Computed values

PET-OMat-S (machine-learned potential) gives Ge3SiC [Cm, No. 8] a G_VRH of 60.93 GPa, a Hill Young's modulus EH of 149.3 GPa, an ω_max(Γ) of the simulation cell of 741.9 cm^-1 and a mixing energy relative to Ge3Si2 and Ge3C2 in the Cm structure of 7.063 meV per atom. EAM (force field) gives Ta2WMo2 [C2/m] a G_VRH of 103.7 GPa, a Hill Young's modulus EH of 272.7 GPa, a Poisson's ratio (Voigt–Reuss–Hill average) of 0.315, an isotropic aggregate VP of 5.084 km s⁻¹, an aggregate shear-wave velocity VS of 2.643 km s⁻¹ and a Debye temperature ΘD from the average sound velocity of 345.9 K. SevenNet-l3i5 (machine-learned potential) predicts that PtNi2Cu2Al5 [P3m1, No. 156] has a G_VRH of 36.94 GPa, a Hill Young's modulus EH of 101.5 GPa, a C11 of 191.0 GPa, a C12 of 107.7 GPa, a C13 of 100.9 GPa and a C33 of 212.1 GPa. PBEsol gives GeSi11 [P-4m2] a G_VRH of 60.54 GPa, a Hill Young's modulus EH of 148.2 GPa, a C11 of 178.3 GPa and a C12 of 32.22 GPa. MACE-MPA-0+D3(BJ) (machine-learned potential) gives ordered W0.5Mo0.5Se0.5S1.5 [P3m1, No. 156] a G_VRH of 39.48 GPa, a Hill Young's modulus EH of 98.73 GPa, a mixing energy relative to WMoSe4 and WMoS4 in the P-6m2 structure of 1.312 meV per atom and a Poisson's ratio (Voigt–Reuss–Hill average) of 0.251. rev-vdW-DF2 predicts that NbWSe2Te2 [P-6m2, No. 187] has a G_VRH of 29.80 GPa, a Hill Young's modulus EH of 72.86 GPa, a C11 of 136.5 GPa, a C12 of 32.92 GPa, a C13 of 15.26 GPa and a C33 of 48.44 GPa. MACE-MPA-0 (machine-learned potential) predicts that Mg2SiGeO6 [Cm] has a G_VRH of 71.94 GPa, a Hill Young's modulus EH of 179.6 GPa, an ω_max(Γ) of the simulation cell of 967.3 cm^-1, a mixing energy relative to MgGeO3 and MgSiO3 in the C2/m structure of 8.315 meV per atom, a Poisson's ratio (Voigt–Reuss–Hill average) of 0.248 and an isotropic aggregate VP of 7.584 km s⁻¹. SevenNet-l3i5 (machine-learned potential) predicts that ordered In0.4Al0.6P0.4As0.6 [R3m, No. 160] has a G_VRH of 31.67 GPa, a Hill Young's modulus EH of 81.19 GPa, a C11 of 108.2 GPa, a C12 of 39.66 GPa, a C13 of 35.56 GPa and a C33 of 120.7 GPa. PET-OMat-S (machine-learned potential) predicts that CrFeTe2 [P3m1, No. 156] has a G_VRH of 30.91 GPa, a Hill Young's modulus EH of 76.99 GPa, a C11 of 105.8 GPa, a C12 of 41.59 GPa, a C13 of 26.15 GPa and a C33 of 69.29 GPa. PET-OMat-S (machine-learned potential) predicts that Hf4Ti2C3N3 [C2/m, No. 12] has a G_VRH of 161.8 GPa and a Hill Young's modulus EH of 396.2 GPa. PBE gives Zr4C3N [Pm-3m, No. 221] a G_VRH of 174.1 GPa, a Hill Young's modulus EH of 417.4 GPa and a mixing energy relative to ZrN and ZrC in the Fm-3m structure of -39.74 meV per atom. PBE gives SnSiO4 [C2] a G_VRH of 14.27 GPa and a Hill Young's modulus EH of 33.90 GPa. PET-MAD-S 1.6 (machine-learned potential) gives TiVGe2 [Imm2, No. 44] (remark: doubtful: it relaxed to a cell whose proportions differ from the given one's by over 8%) a G_VRH of 55.16 GPa, a Hill Young's modulus EH of 144.3 GPa, a Poisson's ratio (Voigt–Reuss–Hill average) of 0.308, an isotropic aggregate VP of 5.474 km s⁻¹, an aggregate shear-wave velocity VS of 2.883 km s⁻¹ and a Debye temperature ΘD from the average sound velocity of 386.9 K. PET-OMat-S+D3(BJ) (machine-learned potential) gives ordered Cd0.75Hg0.25S0.25Se0.75 [R3m, No. 160] a G_VRH of 13.81 GPa, a Hill Young's modulus EH of 38.01 GPa, a C11 of 75.33 GPa, a C12 of 42.20 GPa, a C13 of 37.45 GPa and a C33 of 76.78 GPa. PBE gives CaHfS3 [R32, No. 155] a G_VRH of 27.54 GPa, a Hill Young's modulus EH of 72.90 GPa, a C11 of 100.9 GPa, a C12 of 55.50 GPa, a C13 of 49.99 GPa and a C33 of 106.6 GPa. SevenNet-l3i5 (machine-learned potential) predicts that MgSnBi2 [R3m] has a G_VRH of 3.22 GPa, a Hill Young's modulus EH of 9.23 GPa, a C11 of 27.32 GPa, a C12 of 22.03 GPa, a C13 of 21.58 GPa and a C33 of 28.58 GPa. PET-OMat-S (machine-learned potential) gives TiWSi4 [F222] a G_VRH of 125.4 GPa, a Hill Young's modulus EH of 305.0 GPa, a Poisson's ratio (Voigt–Reuss–Hill average) of 0.216, an isotropic aggregate VP of 7.103 km s⁻¹, an aggregate shear-wave velocity VS of 4.274 km s⁻¹ and a Debye temperature ΘD from the average sound velocity of 585.7 K. PET-MAD-S 1.6 (machine-learned potential) predicts that Ga2AlP2As [P3m1, No. 156] has a G_VRH of 45.73 GPa, a Hill Young's modulus EH of 113.8 GPa, a C11 of 143.3 GPa, a C12 of 43.62 GPa, a C13 of 34.57 GPa and a C33 of 155.2 GPa. MACE-MPA-0 (machine-learned potential) predicts that Ba3EuO4 [Pm-3m] has a G_VRH of 39.21 GPa, a Hill Young's modulus EH of 99.02 GPa, an ω_max(Γ) of the simulation cell of 220.9 cm^-1, a Poisson's ratio (Voigt–Reuss–Hill average) of 0.263, an isotropic aggregate VP of 4.407 km s⁻¹ and an aggregate shear-wave velocity VS of 2.500 km s⁻¹. SevenNet-l3i5 (machine-learned potential) gives ScGaO3 [C2/m, No. 12] a G_VRH of 63.47 GPa, a Hill Young's modulus EH of 166.1 GPa, a Poisson's ratio (Voigt–Reuss–Hill average) of 0.308, an isotropic aggregate VP of 7.178 km s⁻¹, an aggregate shear-wave velocity VS of 3.779 km s⁻¹ and a Debye temperature ΘD from the average sound velocity of 547.2 K. In experiments on GaN (F-43m), the C11 is 285 GPa (4.7 K, picosecond acoustics). In experiments on GaN (F-43m), the Young's modulus is 293 GPa (film, Berkovich nanoindentation), the C12 is 149 GPa (film, 515 nm, 295 K, surface Brillouin scattering) and the C44 is 157.7 GPa (film, 515 nm, 295 K, surface Brillouin scattering). In experiments on GaN (P63mc), the shear modulus is 118 GPa and the Poisson's ratio is 0.18 (single crystal, 298 K). PET-OMat-S (machine-learned potential) gives zincblende GaN [F-43m, No. 216] a G_VRH of 106.0 GPa, a Hill Young's modulus EH of 262.0 GPa, a C11 of 252.9 GPa, a C12 of 121.8 GPa, a C44 of 146.2 GPa and a Poisson's ratio (Voigt–Reuss–Hill average) of 0.236. PET-OMat-S (machine-learned potential) gives Hf2ZrCN2 [P-3m1] a G_VRH of 149.9 GPa, a Hill Young's modulus EH of 372.4 GPa, a C11 of 437.4 GPa, a C12 of 133.7 GPa, a C13 of 153.9 GPa and a C33 of 406.1 GPa. SevenNet-0+D3(BJ) (machine-learned potential) gives GaInN2 [P3m1] a G_VRH of 62.97 GPa, a Hill Young's modulus EH of 166.1 GPa, a C11 of 234.3 GPa, a C12 of 113.9 GPa, a C13 of 97.28 GPa and a C33 of 291.4 GPa. PBEsol predicts that Li2VAlO4 [Pmmn, No. 59] has a G_VRH of 53.23 GPa, a Hill Young's modulus EH of 139.3 GPa and a maximum local spin moment of 1.383 Bohr magnetons. MACE-MPA-0 (machine-learned potential) predicts that ordered BaPd2PSb0.5As0.5 [I4mm, No. 107] has a G_VRH of 22.20 GPa, a Hill Young's modulus EH of 57.52 GPa, an ω_max(Γ) of the simulation cell of 236.5 cm^-1 and a mixing energy relative to BaPd2PAs and BaPd2PSb in the P4mm structure of 8.730 meV per atom. MACE-MPA-0 (machine-learned potential) gives zincblende InN a G_VRH of 46.89 GPa, a Hill Young's modulus EH of 123.4 GPa, a C11 of 147.2 GPa, a C12 of 93.87 GPa, a C44 of 68.39 GPa and a Poisson's ratio (Voigt–Reuss–Hill average) of 0.316. GFN1-xTB (tight binding) gives Al2GaBAs4 [P-42m, No. 111] a G_VRH of 35.04 GPa, a Hill Young's modulus EH of 91.45 GPa, an ω_max(Γ) of the simulation cell of 466.8 cm^-1, a mixing energy relative to Al3GaAs4 and GaB3As4 in the P-43m structure of 26.57 meV per atom, a Poisson's ratio (Voigt–Reuss–Hill average) of 0.305 and a calculated Vickers hardness (empirical relation) of 5.291 GPa. MACE-MPA-0 (machine-learned potential) gives Sb3AlGa2P2As4 [Cm, No. 8] a G_VRH of 21.02 GPa, a Hill Young's modulus EH of 55.40 GPa, an ω_max(Γ) of the simulation cell of 347.3 cm^-1, a mixing energy relative to Sb3Ga3P2As4 and Sb3Al3P2As4 in the Cm structure of -0.264 meV per atom, a Poisson's ratio (Voigt–Reuss–Hill average) of 0.317 and an isotropic aggregate VP of 3.962 km s⁻¹. CHGNet 0.3.0 (machine-learned potential) predicts that Sr3CuFe2O6 [Pmmm, No. 47] has a G_VRH of 44.16 GPa, a Hill Young's modulus EH of 114.5 GPa and a Poisson's ratio (Voigt–Reuss–Hill average) of 0.296. SevenNet-0 (machine-learned potential) predicts that ordered AlP0.25As0.5Sb0.25 [R3m, No. 160] has a G_VRH of 26.34 GPa, a Hill Young's modulus EH of 69.64 GPa, a C11 of 107.4 GPa, a C12 of 46.47 GPa, a C13 of 41.23 GPa and a C33 of 114.5 GPa. SevenNet-l3i5 (machine-learned potential) gives Ga5N2PSb2 [Cm, No. 8] a G_VRH of 12.50 GPa, a Hill Young's modulus EH of 34.92 GPa and an ω_max(Γ) of the simulation cell of 331.3 cm^-1. MACE-MPA-0 (machine-learned potential) gives Mn2Fe3 [C2/m, No. 12] a G_VRH of 76.15 GPa, a Hill Young's modulus EH of 180.2 GPa, a Poisson's ratio (Voigt–Reuss–Hill average) of 0.183, an isotropic aggregate VP of 4.858 km s⁻¹, an aggregate shear-wave velocity VS of 3.025 km s⁻¹ and a Debye temperature ΘD from the average sound velocity of 445.3 K.